Computed values

Formula	Space group	System	Theory	Remark	Result	measured
trigonal PtPd2Te3Se3	P3m1	-	PBEsol	-	cell volume per atom 22 Å³ per atom	-
MnP-type IrSi	Pnma	-	r2SCAN	-	cell volume per atom 14 Å³ per atom	volume 13.99 Å³/atom (diffraction)
trigonal Fr2HfF6	P-3m1	-	r2SCAN	-	cell volume per atom 20 Å³ per atom	-
cubic IrO2	Pa-3	-	r2SCAN	-	near-Fermi-level density of states (DOS, window half-width ≈ 0.4 eV) 0.612 states/eV per atom; arithmetic mean of the Voigt and Reuss shear moduli 157.0 GPa; polycrystalline Young's modulus (Hill) 406.0 GPa; elastic stiffness coefficient c11 504.9 GPa; elastic stiffness coefficient c12 237.4 GPa; elastic stiffness coefficient c44 174.8 GPa	-
trigonal GaAl3AsSb3	P3m1	-	PBEsol	doubtful: the k-mesh, or the interpolation on it, may be too coarse	near-Fermi-level density of states (DOS, window half-width ≈ 0.2 eV) 0.038 states/eV per atom	-
orthorhombic Ni3Fe	Pmmm	-	r²SCAN+rVV10	-	cell volume per atom 11 Å³ per atom	Ni3Fe (Pm-3m): volume 11.14 Å³/atom (diffraction)
SbP	C2/m	at 0.5 GPa	mBEEF	-	near-Fermi-level density of states (DOS, window half-width ≈ 0.2 eV) 0.208 states/eV per atom; average Fermi velocity 10.48 10⁵ m/s	-
rhombohedral Al7Sb5As2	R3m	(0001) plane strained biaxially by +2%	TPSSh	-	theoretical band gap Eg 1.1 eV	-
orthorhombic V4Pd	Fmmm	under 8 GPa	r²SCAN+SOC	-	near-Fermi-level density of states (DOS, window half-width ≈ 0.2 eV) 1.134 states/eV per atom	-
In5PAs4	Imm2	-	GFN1-xTB (tight binding)	without LO-TO splitting	highest optical phonon frequency at Γ 331 1/cm	-
tetragonal MgMnSe2	P-4m2	under biaxial strain of +2% in the (001) plane, other dimensions fixed	AM05	-	magnetic moment per atom 1.2 μB per atom	-
cubic Mn4FeRu3Ni4In4	P-43m	-	HSE06	-	near-Fermi-level density of states (DOS, window half-width ≈ 0.4 eV) 0.426 states/eV per atom; DOS spin polarization near EF -23.66 %; maximum local spin moment 4.203 μB	-
orthorhombic SnO	Pmn21	[100], [001] shear strain component = +6.75%	rev-vdW-DF2	-	effective mass of electrons 0.34 mₑ	-
YMnFeSi2	F222	I-4m2 order	PBEsol+DMFT	-	largest paramagnetic-state d-shell local moment at long times 2.037 μB; largest instantaneous d-shell magnetic moment 2.613 μB	-
hexagonal Y3RhAgPdGa3	P-6	uniaxial strain ε = +0.75% along [11-20]	r2SCAN	-	unit-cell edge length a 7.360 angstrom; lattice constant c 3.793 angstrom; calculated density 7.370 g cm⁻³; mean nearest-neighbor separation 2.762 angstrom; min. Pd–1NN distance 2.817 angstrom; longest Pd bond length in the first coordination shell 2.901 angstrom	-
tetragonal AuHg2GaTe4	I-4	-	PBEsol	-	lowest zone-centre optic mode frequency (negative when imaginary) 21.65 1/cm	-
monoclinic FeCo3Au3	Cm	uniaxial strain ε = +1.5% along [100]	PBEsol	-	longest Au bond length in the first coordination shell 2.929 angstrom; average lateral strain -0.592 %	-
orthorhombic Mn2NiSn3	Cmmm	-	PBEsol	-	bulk modulus K 116 GPa	-
Hg2CuTi-type Mn2CoGe	-	uniaxial strain ε = +3.6% along [110]	MACE-MPA-0 (machine-learned potential)	-	energy difference ΔE with respect to the unstrained lattice 10.12 meV atom⁻¹; longitudinal stress in uniaxial tension (+) or compression (−) 7.538 GPa	-
Ru5Ir	P4/mmm	-	r2SCAN	-	calculated density 14.07 g cm⁻³; mean nearest-neighbor separation 2.676 angstrom; unit-cell edge length a 2.686 angstrom; lattice constant c 11.41 angstrom; mean distance between the ruthenium site and the 12 closest atoms 2.685 angstrom	-
trigonal silver fulminate (AgNCO)	-	-	HSE06+D3(BJ)	-	theoretical direct gap Eg,dir 4.340 eV	-
orthorhombic SeO2	Pmc21	(100) plane strained biaxially by -1.5%	LDA	-	theoretical band gap Eg 3.5 eV	-
hexagonal TiCo6Ge6	P6/mmm	uniaxial strain ε = -3% along [11-20]	r2SCAN	-	average lateral strain 0.672 %	-
cubic LiTiIrSn	F-43m	-	PET-OMat-S (machine-learned potential)	-	formation enthalpy -0.7 eV per atom	-
cubic Ba2SrIrO6	Fm-3m	-	HSE06	-	magnetic moment per atom 0.3 μB per atom	-
rhombohedral In7P4As3	R3m	R3m-type order, 14% pairs of dissimilar atoms	revPBE0	-	theoretical direct gap Eg,dir 1.477 eV	-
orthorhombic Nb6MoOs	Pmmm	-	r2SCAN	-	calculated density 10.26 g cm⁻³; mean nearest-neighbor separation 2.795 angstrom; unit-cell edge length a 3.237 angstrom; unit-cell edge length b 6.458 angstrom; lattice constant c 6.532 angstrom; mean distance between the osmium site and the 8 closest atoms 2.780 angstrom	-
tetragonal TaFe6Cd	P4/mmm	-	PET-OMat-S (machine-learned potential)	-	formation enthalpy 0.2 eV per atom	-
Fe7Pb	I4/mmm	-	optB86b-vdW	-	magnetic moment per atom 2.0 μB per atom	-
hexagonal HgZnS2	P63mc	-	Stillinger-Weber (force field)	-	arithmetic mean of the Voigt and Reuss shear moduli 28.25 GPa; polycrystalline Young's modulus (Hill) 76.45 GPa; elastic stiffness coefficient c11 130.2 GPa; elastic stiffness coefficient c12 67.43 GPa; elastic stiffness coefficient c13 63.92 GPa; elastic stiffness coefficient c33 130.1 GPa	-
trigonal CaMn2Sb2	P-3m1	(0001) plane strained biaxially by +2%	PBEsol	not the ground state	theoretical band gap Eg 0.0 eV	-
orthorhombic Mg3SSeTe	Imm2	-	BLYP+D3(BJ)	-	arithmetic mean of the Voigt and Reuss shear moduli 14.31 GPa; polycrystalline Young's modulus (Hill) 39.08 GPa; Poisson's ratio νH in the Hill approximation 0.366; longitudinal acoustic velocity (polycrystalline average) 4.560 km s⁻¹; polycrystalline transverse sound velocity 2.097 km s⁻¹	-